Ti2Au3In3 [Amm2] / DFT-PBEsol / atomic volume 18 Å^3/atom
Al7P2As5 [R3m] / PET-OMat-S (machine-learned potential) / atomic volume 23 Å^3/atom
Gd2SiWO8 [I-4] / DFT-PBEsol / atomic volume 12 Å^3/atom
HfTiN2 [P4/mmm] / LAK / atomic volume 11 Å^3/atom
CuScOTe [Pmm2] / DFT-PBE / atomic volume 19 Å^3/atom
rock salt ScN / SCAN / atomic volume 11 Å^3/atom; vs experiment: volume 10.94 Å³/atom (diffraction)
SnGe3Se2Te2 [Pm], -3% (001) biaxial strain / rev-vdW-DF2 / atomic volume 25 Å^3/atom
NiCo2Mn3 [P4/mmm], +1.6% (001) biaxial strain / PET-OMat-S (machine-learned potential) / atomic volume 12 Å^3/atom
MgCu2-type SrAl2 [Fd-3m] / DFT-PBE / atomic volume 24 Å^3/atom
Co4NbTa [P-6m2], +1.2% (0001) biaxial strain / DFT-PBEsol / atomic volume 12 Å^3/atom
CuW [P4/nmm] / DFT-PBEsol / atomic volume 14 Å^3/atom
Mn3Fe3Co2 [P-4m2] / PET-OMat-S (machine-learned potential) / atomic volume 11 Å^3/atom